Ni$_3$Cu$_3$Sn$_2$ (Pmm2, no. 25); DFT-PBEsol; mean atomic volume 13.2 A^3/atom
Li$_2$MnF$_6$ (P$\bar{3}$m1, no. 164), +1% biaxial strain in the (0001) plane; DFT-PBEsol; mean atomic volume 10.3 A^3/atom; vs expt.: unstrained Li2MnF6 (P-3m1): volume = 10.44 Å³/atom (diffraction)
ZrPtGe (P$\bar{4}$3m, no. 215); DFT-PBEsol; mean atomic volume 20.2 A^3/atom; vs expt.: ZrPtGe (Pnma): volume = 16.91 Å³/atom (295 K, diffraction)
Cs$_3$BrI$_2$ (C2/m, no. 12), at 3 GPa; PET-OMAD-S (machine-learned potential); mean atomic volume 37.0 A^3/atom
Rh2AgCu3 (Pm); RPBE; mean atomic volume 14.2 A^3/atom
ordered Sn$_{0.5}$Si$_{0.5}$O$_2$ (C222$_1$, no. 20), +1% biaxial strain in the (001) plane; DFT-PBEsol; mean atomic volume 16.4 A^3/atom
BeAu$_4$S$_6$ (R$\bar{3}$m, no. 166); MACE-MPA-0 (machine-learned potential); mean atomic volume 23.1 A^3/atom
AsNbS$_4$ (Cm, no. 8); PBE+D3(BJ); mean atomic volume 20.0 A^3/atom
CaMgSi (P4/nmm, no. 129); PET-OMAD-S (machine-learned potential); mean atomic volume 22.7 A^3/atom; vs expt.: CaMgSi (Pnma): volume = 22.68 Å³/atom (100 K, diffraction)
AgWP2Se6 (C2); r²SCAN+rVV10; mean atomic volume 24.0 A^3/atom
w-BAs; PET-OMat-S (machine-learned potential); mean atomic volume 14.0 A^3/atom; vs expt.: BAs (F-43m): volume = 13.63 Å³/atom (diffraction)
MgZn$_5$O$_6$ (P3m1, no. 156), -2% uniaxial strain along [1-100]; DFT-r2SCAN; mean atomic volume 11.8 A^3/atom